First-principles data

PBEsol+D3(BJ)-ATM gives AlGaIn2O6 (P-6m2) (remark: without LO-TO splitting) a highest zone-center phonon of 730 cm-1.
PET-OMat-S (machine-learned potential) predicts that NiPdSi2 (Pmn2_1) (remark: without LO-TO splitting) has a highest zone-center phonon of 415 cm-1.
MACE-MPA-0 (machine-learned potential) predicts that hexagonal Gd2O3 (P-3m1) (remark: without LO-TO splitting) has a highest zone-center phonon of 451 cm-1. In experiments on Gd2O3 (Ia-3), the highest zone-centre phonon is 569 cm⁻¹ (powder, Raman).
PET-OMAD-S (machine-learned potential) gives ZnAuGe2 (Pmn21) (remark: doubtful: it relaxed to a cell whose proportions differ from the given one's by over 8%; without LO-TO splitting) a highest zone-center phonon of 197 cm-1.
rigid-ion Morse (force field) gives SrSc2TiO6 (R32) (remark: without LO-TO splitting) a highest zone-center phonon of 839 cm-1.
PET-OMAD-S+D3(BJ) (machine-learned potential) gives CdRbSb (P4/nmm) (+2.4% biaxial strain in the (001) plane) (remark: without LO-TO splitting) a highest zone-center phonon of 142 cm-1.
PET-OMAD-S (machine-learned potential) gives GeSb2SeTe3 (Imm2) (remark: without LO-TO splitting) a highest zone-center phonon of 203 cm-1.
PET-OMat-S (machine-learned potential) gives C2LuNb (R-3m) (remark: without LO-TO splitting) a highest zone-center phonon of 657 cm-1.
PET-OMat-S (machine-learned potential) gives a sheet of AlCl3 (remark: without LO-TO splitting) a highest zone-center phonon of 469 cm-1.
LDA predicts that CuGaO2 (P4mm) (remark: without LO-TO splitting) has a highest zone-center phonon of 551 cm-1. Experimentally, CuGaO2 (rhombohedral delafossite, R-3m) has a highest zone-centre phonon of 729 cm⁻¹ (Raman spectroscopy).
GFN1-xTB (tight binding) predicts that GeSi4C (Imm2) (remark: without LO-TO splitting) has a highest zone-center phonon of 502 cm-1.
PBE predicts that O5TaV (Pmn2_1) (+1.6% biaxial strain in the (010) plane, other dimensions held) (remark: without LO-TO splitting) has a highest zone-center phonon of 929 cm-1.